1. stolzite (lead tungstate): DFT-LDA calculated energy gap 2.88 eV [experiment: optical gap 4.3 eV (exciton peak from polarized reflectivity)]
2. BiPO5 [Cc, #9], Ge(Bi) center, 1 out of 6: GGA-PBE substitution energy E_sub 1.50 eV
3. Hg2MgS2Se [I-4m2], (100) surface, 6.3 Å film: PET-MAD-S 1.6 (machine-learned potential) surface energy 0.39 J m⁻²
4. SnPtS4 [C2/m, #12]: PBE+D3(BJ) volume 20.1 A^3/atom
5. KBi2 [I41/amd, #141]: GGA-PBE volume 37.6 A^3/atom
6. AlTaO4 [C2/m], (100) surface, 17.4 Å film: DFT-LDA ionisation energy 7.78 eV
7. TaNb2V3N6 [P-6m2, #187]: PET-OMAD-S (machine-learned potential) bulk modulus 309 GPa
8. In2Si2O7 [C2/m], (110) surface, 10.5 Å film: HSE06@PBE calculated E_g^dir 4.033 eV
9. KMo3Te3 [P63/m, #176], (0001) face, 9.1 Å thick film: GGA-PBEsol surface energy 0.85 J m⁻²
10. SnSi2 [Cm, #8], Sb(Sn) center (site 3 of 4), 1 out of 12: GGA-PBEsol a-axis lattice constant 15.09 Å, lattice parameter b 4.135 Å, lattice constant c 9.724 Å, doped-site bond distance d_avg, averaged over the 4 nearest neighbours 2.661 Å, per-atom volume change ΔV/V_0 -0.028 %
11. ordered Ga0.4Al0.6P [Cm, #8]: MACE-MPA-0 (machine-learned potential) E_f -0.55 eV/atom
12. BeZn3O4 [I-42m, #121], neutral Va(Zn) center (site 1 of 2), 32-atom supercell: GGA-PBEsol total spin moment m_s of the cell 2 Bohr magnetons, largest local magnetic moment (spin contribution) 0.335 Bohr magnetons